First-principles data

With r2SCAN, we obtain for YIn2AlO6 (R3, rhombohedral) an electron band mass of 0.33 m0.
Calculations on CdHgSe2 (P-4m2) with PBE yield a bulk elastic modulus of 44 GPa.
With r2SCAN, we obtain for Cd4SeTe3 (I-42m, tetragonal) (on the lattice of Hg4SeTe3) an average distance from each atom to its closest neighbor of 2.751 Å and a Cd-site bond length averaged over the 4 nearest neighbours of 2.808 Å.
With r2SCAN+D4, we obtain for demicheleite-(Br) (BiSBr) (+1% biaxial strain in the (010) plane) a computed direct band gap of 2.388 eV. Experiment gives BiSBr (Pnma) a smallest direct gap of 2.25 eV (nanostructure, optical absorption).
With PBEsol, we obtain for ZnSiN2 (P3m1, trigonal) (+2.25% biaxial strain in the (0001) plane) a strain energy Es of 12.54 meV atom⁻¹ and an average of the two in-plane principal stresses (tension taken as positive) of 8.326 GPa.
With PBEsol, we obtain for Ni (spins alternating (001) planes) a computed energy band gap of 0.0 eV. Measurements on Ni (Fm-3m) find a band gap of 0 eV (a metal, no gap).
With r2SCAN, we obtain for Ni6BSn2 (P-62m, hexagonal) a formation enthalpy of -0.1 eV atom⁻¹.
Calculations on GeSc4Te7 (P-3m1, trigonal) with rev-vdW-DF2 yield a mean atomic volume of 29 Å³ per atom.
With SevenNet-l3i5 (machine-learned potential), we obtain for Nb5Al2C3 (R-3m, rhombohedral) a bulk elastic modulus of 184 GPa.
With PBEsol, we obtain for ZrNbO4 (C2/m, monoclinic) a theoretical density of 5.204 g/cm^3, an average distance from each atom to its closest neighbor of 2.008 Å, a lattice parameter along the a axis of 10.61 Å, a lattice constant b of 4.082 Å, a lattice constant c of 7.854 Å and an angle between the a and c axes of the conventional cell of 111.4 deg.
Calculations on FeB-type TiSi (-0.5% uniaxial strain along [010]) with PET-OMat-S (machine-learned potential) (remark: without LO-TO splitting) yield a highest phonon wavenumber at q = 0 (without LO–TO splitting) of 444 cm-1.
Calculations on α-Sn (Fd-3m, cubic) with MACE-MPA-0 (machine-learned potential) (remark: without LO-TO splitting) yield a highest phonon wavenumber at q = 0 (without LO–TO splitting) of 158 cm-1. When Sn (alpha-Sn, diamond structure, Fd-3m) is measured, the highest zone-centre phonon is 197 cm⁻¹ (film, Raman spectroscopy).
Calculations on NbWMo2Ge8 (Pmmm) with PET-OMAD-S (machine-learned potential) yield a formation enthalpy of -0.2 eV atom⁻¹.
With PBEsol, we obtain for RuIrCo (P3m1, trigonal) a formation enthalpy of 0.1 eV atom⁻¹.
Calculations on Hf2N2S (P6_3/mmc, hexagonal) with r2SCAN yield a mean atomic volume of 14 Å³ per atom.
With PBE, we obtain for Mg4GeSiO8 (C2/m, monoclinic) a bulk elastic modulus of 154 GPa.
With PBEsol, we obtain for LiCdPtSn (F-43m, cubic) a DOS near EF (about ±0.2 eV) of 0.250 states/eV per atom, an average vF of 10.26 10⁵ m/s, a VRH shear modulus G of 30.01 GPa, a Hill-averaged Young's modulus of 81.85 GPa, an elastic constant C11 of 115.0 GPa and an elastic constant C12 of 92.41 GPa.
With PBEsol, we obtain for GaAl2As3 (P3m1, trigonal) (-2.4% biaxial strain in the (0001) plane) an out-of-plane strain normal to (0001) of 1.325 %.
Calculations on LiBaLaHf3O9 (P3m1, trigonal) with MACE-MPA-0 (machine-learned potential) yield a lowest zone-center optical phonon frequency (negative if imaginary) of -157.2 cm-1.
With PBE, we obtain for VWSSe3 (P3m1, trigonal) (+3% biaxial strain in the (0001) plane, other dimensions held) a magnetic moment per atom of 0.2 μB/atom.
With PBE, we obtain for TiFe (Pm-3m, cubic) (+3.6% biaxial strain in the (001) plane) (remark: doubtful) a DOS near EF (about ±0.2 eV) of 0.354 states/eV per atom.
Calculations on Mg3Zn2O5 (I4/mmm, tetragonal) with PBE+D3(BJ) yield a computed direct band gap of 3.192 eV.
Calculations on Sr8RuMn3O16 (I4/mmm) with r2SCAN yield a maximum site-projected spin moment of 3.250 μB.
With EAM (force field), we obtain for Co4Al3Fe (P4/mmm, tetragonal) (P4/mmm order with 33% unlike pairs) an energy relative to the Im-3m ordering of -9.839 meV atom⁻¹.